According to DFT-LDA, ordered Cd0.6Hg0.4S (I-4m2, no. 119) has a theoretical band gap of 0.4 eV.

At the HSE06+D3(BJ) level, S6 Sn1 Zn5 (P3m1, no. 156) shows a theoretical band gap of 1.0 eV.

According to DFT (PBEsol), Co2 Pd1 (P-3m1, no. 164) ([0001] axis strained uniaxially by +0.75%) has a theoretical band gap of 0.0 eV.

According to PBE+D3, β-trisilicon tetranitride (under biaxial strain of -0.5% in the (10-10) plane) has a theoretical band gap of 4.4 eV. Experimentally, unstrained Si3N4 (amorphous) has a band gap of 5.0 eV (stoichiometric).

According to GW (G0W0 from PBE), ordered W0.5Mo0.5Te2 (P-6m2, no. 187) (under biaxial strain of +1.6% in the (0001) plane) has a theoretical band gap of 1.0 eV.

At the optB88-vdW level, ordered W0.5Mo0.5S2 (Cc, no. 9) shows a theoretical band gap of 1.0 eV. As measured, W0.5Mo0.5S2 (alloy, P63/mmc) has a band gap of 1.4 eV (photoluminescence at ambient conditions).

At the r2SCAN+rVV10 level, orthorhombic silicon(IV) selenide (Ibam, no. 72) shows a theoretical band gap of 2.0 eV. In the lab, SiSe2 (phase not stated) shows a band gap of 2.4 eV.

At the HSE06@PBE level, ordered Hf0.5Zr0.5O2 (P-4m2, no. 115) ([001] axis strained uniaxially by +3%) shows a theoretical band gap of 6.4 eV.

According to HSE06@PBE, ordered Mg0.75Zn0.25O (Pm-3m, no. 221) (ε_biax = +2% in the (001) plane, all other strains zero) has a theoretical band gap of 3.7 eV.

According to DFT (PBE), Hf1 O6 Si1 V1 (P3m1, no. 156) (pressurized to 10 GPa) has a theoretical band gap of 0.0 eV.

According to HSE06@PBE, an atomically thin sheet of ordered Hf0.5Zr0.5S2 (uniaxially strained by +2.4% along a shortest lattice vector, transverse dimensions unchanged) has a theoretical band gap of 2.1 eV.

According to GW (G0W0 from PBEsol), Ca3 I3 P1 (Pm-3m, no. 221) has a theoretical band gap of 2.6 eV.

According to hybrid DFT (HSE06), PbSnSSe (R3m) (+6.75% shear strain between [1-100] and [0001]) has a theoretical band gap of 0.4 eV.

At the hybrid DFT (HSE06) level, Al1 As1 B1 N1 (R3m, no. 160) shows a theoretical band gap of 1.0 eV.

According to DFT-LDA, F5 Mg1 Sb1 (P21/c, no. 14) (under biaxial strain of +1.6% in the (010) plane) has a theoretical band gap of 4.1 eV.

At the TPSS level, Ag3 Co3 Sn2 (R3m, no. 160) (spin polarization neglected) shows a theoretical band gap of 0.0 eV.